Computed values

Crystal; Space group; System; expt.; Functional; Remark; Energy of formation [eV per atom]
In₃AlP₄; No. 215; -; -; DFT (PBEsol); -; -0.29
Al₃YN₄; No. 215; -; -; rVV10; -; -1.34
PbC; No. 166; -; -; DFT (r2SCAN); doubtful: it includes the strain energy of another functional's geometry; 0.90
InAl2BAs4; R3m; -; -; PET-MAD-S 1.6 (machine-learned potential); -; -0.22
Zr₂Hf₂C₃As; No. 166; -; -; PET-MAD-S 1.6 (machine-learned potential); -; -1.13
2H-WSe2; P63/mmc; -; formation enthalpy -190 kJ/mol (at 298 K); r2SCAN+rVV10; -; -0.61
Sn₆Ti₆Sc; No. 191; -; -; SevenNet-0 (machine-learned potential); -; -0.46
Fe₃SO₆; No. 146; -; -; PBE+U; -; -1.44
Co2Ge; Pnma; -; -; DFT (LDA); doubtful; -0.22
GeBi2STe3; Imm2; -; -; DFT (PBE); -; -0.06
MnNbBaP₂; No. 119; -; -; SevenNet-0 (machine-learned potential); -; -0.74
GaSe; -; sheet; -; DFT (PBE); -; -0.60